Simulation summary

[HSE06] YZrIr₂Al [I4̄m2]: computed band gap = 0.0 eV
[PBEsol] Pb₅CdSe₃Te₃ [P3m1]: electron band mass = 0.17 mₑ
[PBEsol+DMFT] HfMoZrCN₂ [Cmcm], pressurized to 8 GPa: highest long-lived on-site d-electron moment in the paramagnetic (PM) phase = 0.477 μ_B, max. instantaneous d moment = 1.768 μ_B, quasi-particle mass in units of the bare band mass = 1.344
[LDA] In5As3Sb2 [R3m]: computed band gap = 0.0 eV; vs lab value: InAs0.6Sb0.4 (random alloy without CuPt ordering, F-43m): band gap = 0.12 eV (film, 13 K, photoluminescence)
[rev-vdW-DF2] Fe₂Ni₃Cu [P4/mmm]: magnetic moment = 1.1 μB/atom
[TASK] CsIn₅Bi₂ [P3m1]: computed band gap = 0.0 eV
[LDA] Nb2Te [P4/nmm] (remark: doubtful: it includes the strain energy of another functional's geometry): formation energy = -0.3 eV/atom
[HSE06] Ca₂Pd₃Si [R3̄m]: formation energy = -0.9 eV/atom
[PET-OMAD-S (machine-learned potential)] ordered Hf₀.₅Zr₀.₅GeO₄ [I4̄]: polycrystalline shear modulus in the Voigt-Reuss-Hill approximation = 91.98 GPa, Hill Young's modulus E_H = 242.6 GPa, highest Gamma-point phonon wavenumber of the calculated cell = 763.2 cm-1, alloy formation enthalpy from the I41/a parent compounds ZrGeO₄ and HfGeO₄ = 0.145 meV/atom, Poisson's ratio from the Hill-averaged bulk and shear moduli = 0.319, polycrystalline longitudinal sound velocity = 6.884 km/s
[r2SCAN] LiLuPdSn [F4̄3m]: formation energy = -0.8 eV/atom
[AK13] Sr₂TeI₂ [R3̄m]: hole effective mass m_h* harmonically averaged over directions = 1.133 mₑ
[HSE06] ordered Cs₀.₅Rb₀.₅MgSb [P4mm]: computed min. direct gap = 1.562 eV
[GW (G0W0 from PBEsol)] half-Heusler ZrRuTe: computed band gap = 1.2 eV
[HSE06] Pb3SiGe4 [Amm2], on the lattice of Sn3SiGe4: density of states N(E) averaged over approximately E_F ± 0.2 eV = 0.079 states/eV per atom
[MS-PBEl] AgIr₂CuAl₄ [P4mm]: density of states N(E) averaged over approximately E_F ± 0.2 eV = 0.256 states/eV per atom
[HSE06] YAgS2 [C2/m]: a = 14.98 Å, b = 4.029 Å, lattice parameter c = 6.978 Å, calculated density = 4.598 g/cm^3, average nearest-neighbor distance ⟨d_NN⟩ = 2.576 Å, angle between the a and c axes of the conventional cell = 116.5 degrees
[PET-OMat-S (machine-learned potential)] Ti₃Al₃Si₂C₄ [P3̄m1]: mean atomic volume = 12 A^3/atom
[SG4] CdSiF₆ [R3̄]: elastic stiffness coefficient c13 = 18.27 GPa, elastic stiffness coefficient c33 = 60.67 GPa, elastic stiffness coefficient c44 = 35.79 GPa, Poisson's ratio from the Hill-averaged bulk and shear moduli = 0.114, polycrystalline longitudinal sound velocity = 3.441 km/s, polycrystalline transverse sound velocity = 2.272 km/s
[r2SCAN] Cs₂PbBr₄ [C2/m], biaxial ε_∥ = +2%, (010) plane (remark: without LO-TO splitting): highest optical phonon frequency at Γ = 122 cm-1
[vdW-DF3-opt2] HfTiCu [P4/nmm]: mean atomic volume = 17 A^3/atom
[PBEsol] TaW₂Ru [C2/m] (remark: without LO-TO splitting): highest optical phonon frequency at Γ = 228 cm-1
[SevenNet-l3i5 (machine-learned potential)] Cd₃Zn₄O₇ [R3m]: mean atomic volume = 14 A^3/atom
[PBEsol+D3(BJ)] CsCdGaCl₆ [P312]: mean atomic volume = 30 A^3/atom
[PBEsol] ZnCu₂SiS₄ [Pmn2₁]: frequency of the lowest Γ-point optical mode (negative values denote imaginary frequencies) = 63.34 cm-1, mean electronic dielectric constant ε_∞ = 7.692, isotropically averaged refractive index n(λ → ∞) = 2.773